First-principles data

| Formula | Symmetry | experiment | Functional | Remark | V/N [Å³ per atom] |
|---|---|---|---|---|---|
| AgIn2SbTe2 | I-4m2 | - | PET-OMat-S (machine-learned potential) | - | 35.6 |
| AgTaS<sub>3</sub> | Cmcm, orthorhombic | volume 18.39 Å³/atom (diffraction) | r2SCAN | - | 18.6 |
| Sc<sub>4</sub>MoWO<sub>12</sub> | Amm2, orthorhombic | - | HSE06 | - | 12.2 |
| La2Ir2ZnPd | C2/m | - | HSE12s | - | 19.3 |
| R-Nb2O5 | C2/m | volume 14.64 Å³/atom (diffraction) | PBEsol | - | 13.9 |
| FrNbF<sub>6</sub> | R-3, rhombohedral | - | PBEsol | - | 19.8 |
| Sc<sub>2</sub>Pd<sub>12</sub>BiSb | I4/mmm, tetragonal | - | MACE-MPA-0 (machine-learned potential) | - | 16.7 |
| Pd<sub>5</sub>PtGe<sub>3</sub> | Amm2, orthorhombic | - | PBEsol | - | 14.8 |
| SrTl3 | Pm-3m | - | r2SCAN | - | 30.2 |
| La<sub>3</sub>LuCr<sub>4</sub>C<sub>2</sub>Si<sub>4</sub> | Amm2, orthorhombic | - | PBEsol | - | 17.1 |
| CaY<sub>2</sub>Ag<sub>6</sub> | P6/mmm, hexagonal | - | r2SCAN | - | 22.2 |
| K2TeI4 | I4/mmm | - | AM05 | - | 46.8 |
| MgCd2STe2 | Imm2 | - | r2SCAN | - | 30.8 |
| ZnSiSbAs | I212121 | - | r2SCAN | - | 24.4 |
| Fe3Co2Pt4 | C2/m | - | PET-OMat-S (machine-learned potential) | - | 12.8 |
| VPdAu | I4mm, tetragonal | - | r2SCAN | - | 15.1 |
| AlB<sub>2</sub>AsPSb | Cm, monoclinic | - | PBEsol | - | 17.3 |
| ZrAgInSn | Pmmm, orthorhombic | - | PBEsol | - | 20.4 |
| BaS<sub>2</sub>O | Aea2, orthorhombic | - | HSE06 | - | 27.1 |
| In<sub>3</sub>GaPAs<sub>3</sub> | Cm, monoclinic | - | r2SCAN | - | 26.4 |
| MgHf<sub>3</sub>Pt<sub>2</sub> | Pmc2<sub>1</sub>, orthorhombic | - | MACE-MPA-0 (machine-learned potential) | - | 19.9 |
| MnGaSn | I4/mmm, tetragonal | - | r2SCAN | doubtful | 19.0 |
| HfSnPtS<sub>6</sub> | P312, trigonal | - | r2SCAN+rVV10+SOC | - | 22.2 |
| Ag<sub>2</sub>SiSTe<sub>2</sub> | Cmc2<sub>1</sub>, orthorhombic | - | r2SCAN | - | 26.9 |